Simulation summary

| Formula | Symmetry | Case | Theory | Remark | VBM depth below vacuum [eV] | experiment |
|---|---|---|---|---|---|---|
| In2CS(11-20) slab | R3m | 5.8 Å film | DFT-r2SCAN | - | 4.8 | - |
| BiSbTe3 | - | sheet | rSCAN | doubtful | 5.3 | - |
| Mo2SeS3 | Cm | sheet, 2 layers | vdW-DF-C09 | doubtful | 5.5 | - |
| AlTaO4 | C2/m | (001) surface, 6.2 Å film | DFT-PBE | - | 6.8 | - |
| WTiO4(100) slab | Imm2 | 4.0 Å film | DFT-r2SCAN | - | 4.6 | - |
| Zn2PI | - | sheet | DFT (LDA) | doubtful | 4.1 | - |
| Bi3SbSeTe5(010) slab | Cm | 6.5 Å film | DFT-PBEsol | - | 4.9 | - |
| CrSiTe3 | - | neutral chromium-on-silicon antisite in a sheet, 30-atom cell | DFT (LDA) | doubtful | 5.3 | - |
| ordered Sn0.5Ge0.5Te(010) slab | Cm | 6.4 Å film | DFT-PBE | - | 4.5 | - |
| cristobalite-like GeSe2(110) slab | I-42d | 10.2 Å film | HSE06@PBE | - | 6.7 | - |
| Hg2ZnTe3(010) slab | Imm2 | 20.0 Å film | DFT (LDA) | - | 5.0 | - |
| Ge3Si | R3m | (11-20) surface, 12.0 Å film, hydrogen-capped | DFT (LDA) | - | 4.5 | - |
| wurtzite MgTe(10-10) slab | P63mc | 12.0 Å film | DFT-PBE | - | 5.8 | - |
| ordered Ga0.8Al0.2Sb(11-20) slab | R3m | 4.3 Å film | DFT-PBE | - | 4.7 | - |
| Ti2SeS | Imm2 | (100) surface, 6.7 Å film | DFT-PBE | - | 3.9 | - |
| MgGeBr6 | R3 | sheet, 2 layers | DFT (LDA) | doubtful | 7.3 | - |
| rocksalt BaSe(001) slab | Fm-3m | 16.7 Å film | DFT-r2SCAN | - | 4.4 | BaSe (cubic, Fm-3m): ionisation energy = 4.7 eV (298 K, photoelectric threshold) |
| 3R-GaSe | - | nanosheet, 1 layer | HSE06@PBE | - | 6.3 | GaSe (P-6m2): ionisation energy = 5.4 eV (ultraviolet photoemission in ultrahigh vacuum) |
| β-Ge3N4(0001) slab | - | 4.6 Å film | DFT-PBE | - | 6.0 | - |
| 2H-WTe2 | P63/mmc | nanosheet, 1 layer | revPBE | - | 4.5 | - |
| AlPS4(100) slab | I-4 | 8.3 Å film | DFT-PBEsol | - | 6.4 | - |
| ordered GeS0.5Se0.5 | Pmc21 | nanosheet, 3 layers | PBE0@PBE | doubtful | 5.4 | GeS0.5Se0.5 (alloy, Pnma): ionisation energy = 5.6 eV (XPS) |
| ordered InSe0.5S0.5 | P-3m1 | nanosheet, 2 layers | DFT (LDA) | - | 6.1 | - |
| AgCuS(100) slab | Cmcm | 5.9 Å film | DFT-PBEsol | - | 5.5 | - |
| romarchite (SnO) | - | nanosheet, 2 layers | DFT (LDA) | - | 4.8 | SnO (P4/nmm): ionisation energy = 4.65 eV (film, p-type, measured in air, photoelectron spectroscopy in air) |
| MgBe3O4(010) slab | Cm | 7.1 Å film | PBE0@PBE | - | 7.6 | - |
| ZnS(001) slab | P42/mnm | 3.8 Å film | DFT-PBEsol | - | 6.5 | ZnS (phase not stated): ionisation energy = 7.5 eV |
| α-GeTe(11-20) slab | R3m | 16.9 Å film | HSE06@PBE | - | 5.0 | - |
| ordered Ga0.5Al0.5Sb(11-20) slab | R3m | 4.4 Å film | DFT-PBE | - | 5.0 | - |
| GaInO3 | R3c | (11-20) surface, 10.5 Å film | WC | - | 6.9 | - |
| Hg3S2Te(11-20) slab | P3m1 | 4.3 Å film | DFT (LDA) | - | 5.4 | - |
| ordered Mg0.25Zn0.75O(11-20) slab | P3m1 | 8.1 Å film | DFT-PBEsol | - | 5.9 | - |